Computed values

| Crystal | Space group | Case | experiment | Theory | Result |
|---|---|---|---|---|---|
| Sn3SeTe2 | C2/c | -2.4% biaxial strain in the (001) plane | - | r²SCAN | lattice parameter a 7.448 Å; unit cell dimension b 13.02 Å; length of lattice vector c 7.827 Å; calculated density 6.382 g/cm^3; mean nearest-neighbour distance 3.050 Å; minimum first-shell distance around Sn 3.011 Å |
| Y2Pt2In | P4/mbm | - | - | GGA-PBEsol | lattice parameter a 7.696 Å; length of lattice vector c 3.608 Å; calculated density 10.61 g/cm^3; mean nearest-neighbour distance 2.865 Å |
| CaAgF4 | I4/mcm | - | a = 5.493, c = 10.86 Å (KBrF4 type) | r²SCAN | lattice parameter a 5.509 Å; length of lattice vector c 10.87 Å; calculated density 4.508 g/cm^3; mean nearest-neighbour distance 2.145 Å |
| RbVBr3 | P63/mmc | +0.75% uniaxial strain along [1-100] | unstrained RbVBr3 (P63/mmc): a = 7.408, c = 6.28 Å (diffraction) | r²SCAN | lattice parameter a 7.492 Å; length of lattice vector c 6.446 Å; calculated density 4.006 g/cm^3; mean nearest-neighbour distance 2.860 Å; minimum first-shell distance around V 2.644 Å; longest V–neighbour distance in the first coordination sphere 2.647 Å |
| Ba2H3Br | P-3m1 | - | a = 4.449, c = 7.545 Å (diffraction) | HSE | lattice parameter a 4.447 Å; length of lattice vector c 7.640 Å; calculated density 4.538 g/cm^3; mean nearest-neighbour distance 2.773 Å |
| Cd6S2SeTe3 | Cm | +2% biaxial strain in the (001) plane | - | r²SCAN | lattice parameter a 14.98 Å; unit cell dimension b 4.531 Å; length of lattice vector c 12.10 Å; calculated density 5.352 g/cm^3; mean nearest-neighbour distance 2.667 Å; minimum first-shell distance around Te 2.795 Å |
| BaPbHf2O6 | Pmm2 | - | - | GGA-PBEsol | lattice parameter a 4.134 Å; unit cell dimension b 8.258 Å; length of lattice vector c 4.148 Å; calculated density 9.354 g/cm^3; mean nearest-neighbour distance 2.177 Å; minimum first-shell distance around O 2.019 Å |
| lacunar spinel Nb4GaS8 | - | - | a = 9.987 Å (50 K, diffraction) | r²SCAN | lattice parameter a 10.03 Å; calculated density 4.599 g/cm^3; mean nearest-neighbour distance 2.365 Å; minimum first-shell distance around Ga 2.301 Å; longest Ga–neighbour distance in the first coordination sphere 2.301 Å |
| CdHg3S2Te2 | R3m | +2% uniaxial strain along [1-100] | - | r²SCAN | lattice parameter a 4.478 Å; length of lattice vector c 43.22 Å; calculated density 6.965 g/cm^3; mean nearest-neighbour distance 2.661 Å; minimum first-shell distance around Hg 2.551 Å; longest Hg–neighbour distance in the first coordination sphere 2.846 Å |
| Ba2RhPdSn4 | Amm2 | at 3 GPa | - | r²SCAN | lattice parameter a 7.648 Å; unit cell dimension b 4.375 Å; length of lattice vector c 12.43 Å; calculated density 7.657 g/cm^3; mean nearest-neighbour distance 2.884 Å; minimum first-shell distance around Sn 2.720 Å |
| Ti7Ni6 | R-3m | -0.75% biaxial strain in the (0001) plane | - | r²SCAN | lattice parameter a 4.800 Å; length of lattice vector c 26.09 Å; calculated density 6.577 g/cm^3; mean nearest-neighbour distance 2.509 Å; minimum first-shell distance around Ni 2.363 Å; longest Ni–neighbour distance in the first coordination sphere 2.950 Å |
| ScGe2BiTe5 | P3m1 | -2% biaxial strain in the (0001) plane | - | r2SCAN+rVV10 | lattice parameter a 4.146 Å; length of lattice vector c 17.49 Å; calculated density 6.615 g/cm^3; mean nearest-neighbour distance 2.920 Å; minimum first-shell distance around Bi 2.995 Å; longest Bi–neighbour distance in the first coordination sphere 3.320 Å |